Computed values

ScYTi2O6 (P3m1); DFT-PBE; cell volume per atom: 11 Å³ per atom
ordered PbGe0.5Sn0.5 (P3m1); DFT-PBE; cell volume per atom: 35 Å³ per atom
Hf3SrBa2O9 (Cmmm); MACE-MPA-0 (machine-learned potential); cell volume per atom: 15 Å³ per atom
CuGaS2 (P4/mmm); DFT-PBEsol; cell volume per atom: 15 Å³ per atom; vs experiment: CuGaS2 (I-42d): volume = 18.72 Å³/atom (diffraction)
CuMg3O4 (C2/m); DFT-PBEsol; cell volume per atom: 9 Å³ per atom
SnCdSrH2 (P3m1); MACE-MPA-0 (machine-learned potential); cell volume per atom: 19 Å³ per atom
zinc-blende GaP, under an applied pressure of 4 GPa; DFT-PBE; cell volume per atom: 20 Å³ per atom; vs experiment: GaP (F-43m) at ambient pressure: volume = 20.24 Å³/atom (diffraction)
ordered Zr0.5Ti0.5N (Cmmm), (010) biaxial strain, ε = -1%; DFT-r2SCAN; cell volume per atom: 11 Å³ per atom